DFT results

DFT-PBEsol predicts that tetragonal CuPdSrGe2 (I-4m2) (P = 12 GPa) (remark: without LO-TO splitting) has a highest zone-center phonon frequency of 260 cm-1.

PET-OMat-S (machine-learned potential) predicts that cubic HgMg3Te4 (P-43m) (P = 2 GPa) has a volume of 33.3 Å³/atom.

mTASK predicts that monoclinic Y2H2SOSe2 (Pm) has a theoretical band gap of 3.32 eV.

GW (G₀W₀@PBEsol) predicts that orthorhombic MgBaSe2 (Cmcm) (fixed BaMgS2 cell) has a theoretical band gap of 2.76 eV.

DFT-PBEsol gives tetragonal Cu2IrHf (P4/mmm) (fixed HfIrRh2 cell) a resistivity times mean free path, ρλ (in the basal plane) of 7.888 10⁻¹⁶ Ω m² and a resistivity times mean free path, ρλ (along c) of 23.80 10⁻¹⁶ Ω m².

DFT-PBEsol predicts that Ti3TaAl2C2 (P3m1) has a resistivity from phonons at 300 K (in the basal plane) of 15.82 μΩ cm, a resistivity from phonons at 300 K (along c) of 47.34 μΩ cm, an electron-phonon coupling constant λ of 0.187 and an electrons' mean free path at 300 K of 11.49 nm.

PBEsol+DMFT predicts that tetragonal Pt3Mo (P4/mmm) has a largest lasting moment of a d shell in the paramagnet of 0.114 μB, a largest instantaneous moment of a d shell of 1.770 μB and a mass enhancement of the quasiparticles of 1.047.

DFT-PBEsol predicts that hexagonal Ga2Au2HfLa (P-6m2) has an elastic constant C33 of 118.5 GPa, an elastic constant C44 of 49.72 GPa, a Drude plasma energy (mean over directions) of 3.683 eV, a Drude plasma energy (in the basal plane) of 3.668 eV, a Drude plasma energy (along c) of 3.712 eV and a resistivity times mean free path, ρλ (mean over directions) of 15.71 10⁻¹⁶ Ω m².

HISS predicts that Sr4La2AlInO2 (I4/mmm) (on the lattice of Ca4La2AlInO2) (remark: without LO-TO splitting) has a highest zone-center phonon frequency of 440 cm-1.

TM gives monoclinic PbSnK4Se2Te2 (Pm) a mean electron effective mass of 0.36 m_e.

DFT-HSE06 gives Nb3RuCN3 (Pm) a formation energy of -0.67 eV/atom.

optB88-vdW gives cubic Sr4LiB3N6 (Im-3m) a volume of 14.9 Å³/atom. Experimentally, it has a volume of 14.80 Å³/atom (diffraction).

DFT-HSE06 gives rhombohedral AlCu2Ba (R-3m) (+1.5% uniaxial strain parallel to [0001]) a volume of 23.9 Å³/atom.

vdW-DF-cx predicts that rhombohedral NaNO3 (R32) has a lowest optical phonon at the zone centre (negative if imaginary) of -52.71 cm⁻¹.

LDA+U gives rhombohedral SnVO2 (R-3m) a net magnetic moment of 0.50 μB/atom.

rVV10 gives Al2C (P-3m1) a volume of 12.5 Å³/atom.

DFT-r2SCAN predicts that tetragonal Zn2AcPN4 (I-42m) has a theoretical smallest direct gap of 2.212 eV.

PBEsol+D3(BJ)+SOC predicts that cubic Ba3PCl3 (Pm-3m) (fixed Sr3PCl3 cell) has a theoretical band gap of 0.17 eV.

SevenNet-l3i5 (machine-learned potential) gives hexagonal GaInSc4C2 (P-6m2) (remark: without LO-TO splitting) a highest zone-center phonon frequency of 545 cm-1.

GFN1-xTB (tight binding) predicts that In2Al2NP3 (Amm2) has a lowest optical phonon at the zone centre (negative if imaginary) of 20.81 cm⁻¹.

r2SCAN+D3(BJ)-ATM gives ZnCdP4 (Pc) a theoretical band gap of 1.62 eV.

PET-MAD-S 1.6 (machine-learned potential) predicts that Y2In2AlN5 (R-3m) (+3% shear strain between [0001] and [11-20]) has an energy relative to the unstrained cell of 3.213 meV/atom and a shear stress of 2.762 GPa.

BEEF-vdW predicts that tetragonal Ga3Al3Ni4Mo2 (I4/mmm) has a density of states within about 0.4 eV of the Fermi level of 0.541 states/eV per atom.

SG4 predicts that hexagonal Li2Ca2SbBi (P-6m2) has a formation energy of -0.84 eV/atom.

optPBE-vdW predicts that tetragonal Cu2HfSc3 (P4/mmm) has a density of states within about 0.2 eV of the Fermi level of 0.987 states/eV per atom.

MS1 gives hexagonal CuMg2 (P63/mmc) (fixed Mg2Pd cell) a density of states within about 0.2 eV of the Fermi level of 0.299 states/eV per atom.

HISS gives Hf4NbWAl6 (C2/m) a density of states within about 0.4 eV of the Fermi level of 0.433 states/eV per atom.

DFT (LDA) predicts that orthorhombic Al5TaTi2 (Pmmm) has a formation energy of -0.39 eV/atom.

DFT-r2SCAN gives BiSb3O8 (C2) (+1% biaxial strain in the (001) plane) a static dielectric constant of 21.0.

PET-MAD-S 1.6 (machine-learned potential) predicts that tetragonal CdS (P42/mnm) has a volume of 26.5 Å³/atom. In the lab, CdS (F-43m) shows a volume of 24.81 Å³/atom (diffraction).

DFT-PBEsol predicts that tetragonal ZrO2 has a theoretical smallest direct gap of 4.095 eV. When ZrO2 (tetragonal, P42/nmc) is measured, the smallest direct gap is 5.87 eV (film, nanostructure, 5 nm layers in Al2O3 nanolaminate, Al2O3 absorption subtracted, optical transmission and reflection).

PET-MAD-S 1.6 (machine-learned potential) predicts that orthorhombic Al5Ru3 (Pmm2) has a formation energy of -0.44 eV/atom.